Computed values

We ran HSE06 hybrid DFT on Sc3Si6N11 (space group P4bm) and found that its calculated energy gap is 3.7 eV.
When Ta3InO9 (space group P21/m) is calculated with HSE06 hybrid DFT, the calculated energy gap is 4.6 eV.
When Ge3TeSe2 (space group P3m1) is calculated with HSE06 hybrid DFT, the calculated energy gap is 0.8 eV.
We ran HSE06 hybrid DFT on Ga3LiAs2Te2 (space group P-4m2) and found that its calculated energy gap is 1.5 eV.
We ran HSE06 with spin-orbit coupling on PbS3 (space group P21/m) and found that its calculated energy gap is 0.6 eV.
When Ti15Pb16GeO48 (space group I4/mmm) is calculated with r2SCANh, the calculated energy gap is 2.6 eV.
We ran r2SCAN meta-GGA on GeSi2O6 (space group C2/c) and found that its calculated energy gap is 4.5 eV.
We ran HSE06 hybrid DFT on ordered Mg0.2Zn0.8O (space group P3m1) and found that its calculated energy gap is 2.7 eV. Experimentally, Mg0.2Zn0.8O (wurtzite, P63mc) has a band gap of 3.58 eV (film, 300 K, UV-Vis transmittance and reflectance).
We ran r2SCAN meta-GGA on Zr5Ge2 (space group C2/c) and found that its calculated energy gap is 0.0 eV.
When PrAuZn (space group Pnma) is calculated with r2SCAN+rVV10 (remark: 4f levels left out), the calculated energy gap is 0.0 eV.
We ran DFT-LDA on Mg5SrGe2 (space group Immm) and found that its calculated energy gap is 0.0 eV.
When AgLa2N (space group Cmcm) is calculated with r2SCANh, the calculated energy gap is 0.0 eV.
We ran DD-RSH-CAM with spin-orbit coupling on Ga2CaS4 (space group Imma) and found that its calculated energy gap is 1.0 eV. Experimentally, Ga2CaS4 (orthorhombic, Fddd) has a band gap of 4.2 eV.
We ran r2SCAN meta-GGA on Ga3Ti5 (space group P63/mcm) and found that its calculated energy gap is 0.0 eV.
We ran r2SCANh on MoLa2LiO6 (space group P21/c) and found that its calculated energy gap is 1.2 eV.
When Al2SiSe (space group I-42d) is calculated with HSE06 hybrid DFT, the calculated energy gap is 1.8 eV.